1. aluminum sulfide (Al2S3) (space group Cc, #9): r2SCAN+rVV10 formation energy -1.24 eV per atom; vs experiment: Al2S3 (P61): formation enthalpy = -724 kJ/mol (single crystal, 298 K)
2. wurtzite-derived Zn2PN3: a fit to the RPA's screening (on r2SCAN's bands) inverse range of the screening 1.48 Å⁻¹
3. Zn18Mg17PbSe18S18 (space group P3m1, #156): r2SCANh volume 23.0 Å³ per atom
4. Y5Si4 (space group P2_1/c, #14), (100) facet: r²SCAN adsorption energy of whole CH4 in r2SCAN -0.19 eV
5. W3O8 (space group Pbam, #55): r2SCAN+U+rVV10 formation energy -2.14 eV per atom; vs experiment: W3O8 (phase not stated): formation enthalpy = -2270 kJ/mol
6. TlAuO2 (space group R-3m): r²SCAN bulk modulus 110 GPa
7. AlB2-type zirconium diboride (space group P6/mmm, #191): RPA on RPBE's orbitals, for r2SCAN's lowest face surface energy by the RPA 3.24 J/m²
8. Ca3Au2Bi2 (space group Immm): r2SCAN+rVV10 shear modulus 12 GPa, Young's modulus 33 GPa
9. VPdTe5 (space group Cmcm, #63), spin-restricted: r2SCAN+rVV10 formation energy -0.29 eV per atom
10. Ca3GeO (space group Pnma): HSE06 with spin-orbit coupling calculated band gap 0.63 eV; vs experiment: Ca3GeO (Imma): band gap = 0.8 eV (powder, diffuse reflectance)
11. TaTiN (space group P4/nmm, #129), neutral N-site vacancy, N-rich regime: r²SCAN formation energy 3.70 eV
12. Re5Co2 (space group R-3m): r²SCAN bulk modulus 304 GPa
13. WHf7Ba16O32 (space group P4/mmm, #123): PBE0 (remark: the magnetic order is undecided) magnetic moment 0.04 μB per atom
14. indium oxyfluoride (InOF) (space group Fddd, #70): r²SCAN magnetic moment 0.00 μB per atom
15. WTa6 (space group R-3, #148): r2SCAN+rVV10 density 17.19 g/cm³, energy above competing phases 18 meV/atom, cohesive energy 8.37 eV/atom, states at Fermi level 1.02 per eV per atom
16. NbNaN2 (space group R-3m, #166): r²SCAN density 5.02 g/cm³, energy above competing phases 12 meV/atom, cohesive energy 5.26 eV/atom
17. SrLuCuSe3 (space group Cmcm): r²SCAN magnetic moment 0.00 μB per atom
18. CaSeO4 (space group I41/a), (001) surface: band alignment (HSE06, as a correction to r2SCAN+rVV10) limiting barrier from CdTe by HSE06 0.49 eV, barrier for holes from CdTe by HSE06 at the most stable face 3.28 eV, barrier for electrons from CdTe by HSE06 at the most stable face 0.49 eV
19. orthorhombic calcium chloride (space group Pnnm, #58): r²SCAN bulk modulus 24 GPa
20. TaZrC2 (space group R-3m, #166): r²SCAN elongation of the equilibrium shape 1.01, flatness of the equilibrium shape 1, share of the equilibrium shape on its main form of face 100 %, mean surface energy of the equilibrium shape 1.665 J/m², formation energy of a 5 nm particle -0.712 eV per atom, sphericity of the equilibrium shape 0.81
21. AlBe3Ta2 (space group P6_3/mmc, #194), (10-13) facet: r²SCAN surface energy 2.77 J/m²
22. Sc5Sb3S (space group P63/mcm): r²SCAN bulk modulus 85 GPa
23. PbBaSi2O6 (space group Cmcm, #63): r²SCAN magnetic moment 0.00 μB per atom
24. LiY12Co6 (space group Im-3), face: (1 1 0), element: Co: r²SCAN surface energy of the lowest termination of (110) 0.75 J/m², share of Co in (110) as seen from above 13 %
25. OsAsSe (space group P2_1/c, #14): mBJ calculated excess of the least direct gap over the band gap in mBJ 0.26 eV
26. IrW15B16 (space group C2, #5), neutral B-site vacancy: r2SCAN with the RPA's correction energy of a vacancy of the most electronegative element with the RPA's correction -0.06 eV
27. In3Ba12O4 (space group Im-3, #204): r2SCAN+rVV10 formation energy -1.41 eV per atom
28. Mn5Si (space group C2/m, #12): r²SCAN magnetic moment 0.00 μB per atom
29. ZnIr2Ho2 (space group Immm, #71), (011) facet: r²SCAN work function 3.89 eV
30. CaScO4B (space group Pnma, #62): HSE06 calculated least direct gap 6.19 eV
31. WLa2SrO7 (space group P2_1/c, #14): r2SCAN+rVV10 formation energy -3.34 eV per atom
32. Al5MgLi2 (space group I4/mmm, #139), (213) facet: r²SCAN surface energy 0.87 J/m²